Simulation summary

compound & space group & system & experiment & method & remark & result \\
\hline
beta-Sn3N4 & P63/m & - & - & PBEsol & doubtful: it includes the strain energy of another functional's geometry & enthalpy of formation 0.20 eV per atom \\
monoclinic ordered Sn0.5Si0.5Se2 & C2, no. 5 & - & - & HSE06@PBE & - & computed VBM–CBM gap 1.79 eV \\
WMo2S4TeSe & - & sheet & - & PBE0@PBE & doubtful & electron affinity (EA) 2.86 eV \\
PbCdTe2 & P-4m2 & - & - & PBEsol & - & crystal density 5.947 g/cm^3; mean distance to the closest neighbouring atom 2.903 Å; a 4.752 Å; c lattice constant 7.108 Å; ⟨d_NN⟩ (Pb site, 4-fold coordination) 3.113 Å \\
Mg2Zn3S4Se & R3m & - & - & PBEsol & - & a 3.911 Å; c lattice constant 47.95 Å; crystal density 3.544 g/cm^3; mean distance to the closest neighbouring atom 2.354 Å; shortest center-to-vertex distance in the Mg coordination polyhedron 2.408 Å; maximum distance from Mg to its first-shell neighbors 2.577 Å \\
Zn2InAl3O8 & R-3m & - & - & r2SCAN+D3(BJ) & - & harmonic mean of the directional hole effective masses 1.771 m0 \\
WCrO6 & P4/mmm & - & - & PET-OMat-S (machine-learned potential) & without LO-TO splitting & highest Γ-point phonon frequency 692 cm⁻¹ \\
orthorhombic ordered Sn0.25Ge0.75O2 & Immm, no. 71 & -2.4% strain applied along the [010] axis & - & PBEsol & - & maximum distance from O to its first-shell neighbors 2.025 Å; average Poisson strain 0.366 % \\
bct Sn & I4/mmm & - & Sn (I41/amd): Poisson's ratio = 0.36 & PBE & - & elastic tensor component C13 44.59 GPa; elastic tensor component C33 46.00 GPa; elastic tensor component C44 20.03 GPa; Hill-averaged Poisson ratio 0.420 \\
tetragonal ordered Cd2Ge0.5Si0.5O4 & I-4, no. 82 & - & - & PBEsol & - & electron band mass 0.26 m0 \\
hexagonal AlB2N3 & P63mc, no. 186 & +1% biaxial strain parallel to (0001) & - & LDA & - & average volume per atom 7.4 Å3/atom \\
rutile TiO2 & P42/mnm & +1.5% uniaxial strain along [110] & unstrained TiO2 (P42/mnm): volume = 10.40 Å³/atom (diffraction) & PBEsol & - & average volume per atom 10.5 Å3/atom \\
MgSiO3 & R3c & -3% uniaxial strain along [0001] & unstrained MgSiO3 (Pbca): volume = 10.39 Å³/atom (diffraction) & MACE-MPA-0 (machine-learned potential) & - & average volume per atom 8.5 Å3/atom \\
tetragonal zirconium silicon selenide & P4/nmm, no. 129 & - & volume = 18.30 Å³/atom (diffraction) & MACE-MPA-0 (machine-learned potential) & - & average volume per atom 18.6 Å3/atom \\
CsKBr2 & P-3m1 & +0.75% biaxial strain in the (0001) plane & - & PBEsol & without LO-TO splitting & highest Γ-point phonon frequency 122 cm⁻¹ \\
In2Al3NP4 & R3m & - & - & PET-MAD-S 1.6 (machine-learned potential) & - & enthalpy of formation -0.47 eV per atom \\
SbVS4 & P3m1 & -1% biaxial strain in the (0001) plane & - & vdW-DF-cx & - & computed VBM–CBM gap 0.00 eV \\
CuHfN2 & P3m1 & -4.5% uniaxial strain along [0001] & - & PBE & - & a 3.290 Å; c lattice constant 4.967 Å; crystal density 9.635 g/cm^3; mean distance to the closest neighbouring atom 1.995 Å; shortest center-to-vertex distance in the Cu coordination polyhedron 1.891 Å; maximum distance from Cu to its first-shell neighbors 2.083 Å \\
Mn2Co4GeSb & R-3m & -1% biaxial strain in the (0001) plane & - & PBE & - & magnetic moment 1.37 Bohr magnetons per atom \\
monoclinic ordered Sn0.375Ge0.625Se0.875Te0.125 & Pm, no. 6 & - & - & rev-vdW-DF2 & - & electron band mass 0.23 m0 \\
orthorhombic SnSi2O6 & C222, no. 21 & - & - & rigid-ion Morse (force field) & - & average volume per atom 16.8 Å3/atom \\
cubic Ce3Ga & Pm-3m, no. 221 & at 0.5 GPa & - & MACE-MPA-0 (machine-learned potential) & without LO-TO splitting & highest Γ-point phonon frequency 107 cm⁻¹ \\
GaScBN3 & Amm2 & - & - & r2SCAN+rVV10+SOC & doubtful: it includes the strain energy of another functional's geometry & enthalpy of formation -0.69 eV per atom \\
rhombohedral Rb2SBr3I3 & R3m, no. 160 & - & - & PBE0@PBE & - & computed smallest valence-to-conduction band gap at the same k-point 2.456 eV \\
ordered SnGePI0.5Br0.5 & - & freestanding sheet & - & PBEsol & - & computed smallest valence-to-conduction band gap at the same k-point 1.007 eV \\
orthorhombic AlB3As4 & Imm2, no. 44 & at 4.5 GPa & - & GFN1-xTB (tight binding) & doubtful: the average over energy may be far from the value at the Fermi level itself, and can even change the other way & density of states within about 0.4 eV of the Fermi energy 0.148 states/eV per atom \\
CoAgCu2Al6 & P3m1 & -0.8% uniaxial strain along [0001] & - & PBEsol & - & average Poisson strain 0.138 % \\
tetragonal Ba3Sc2S6 & I4/mmm, no. 139 & - & - & PET-OMAD-S (machine-learned potential) & without LO-TO splitting & highest Γ-point phonon frequency 398 cm⁻¹ \\
tetragonal Sr2FeTaO6 & P4/mmm, no. 123 & -1.6% strain applied along the [100] axis & - & PBEsol & - & density of states within about 0.2 eV of the Fermi energy 0.254 states/eV per atom; DOS spin polarization near E_F -43.42 %; maximum local spin moment 3.034 μ_B \\
rhombohedral PbGeCSe & R3m, no. 160 & at 2 GPa & - & r2SCAN & - & a 3.698 Å; c lattice constant 24.07 Å; crystal density 6.479 g/cm^3; mean distance to the closest neighbouring atom 2.131 Å; mean first-shell distance ⟨R⟩ for the Ge site 1.817 Å \\
rhombohedral ordered W0.8Mo0.2 & R-3m, no. 166 & - & - & SCAN & - & average volume per atom 15.5 Å3/atom \\
cubic lead titanium oxide & Pm-3m, no. 221 & Pmmm initial structure & - & optB88-vdW+U & - & ΔE (vs. Pm-3m phase) 0.00 meV/atom \\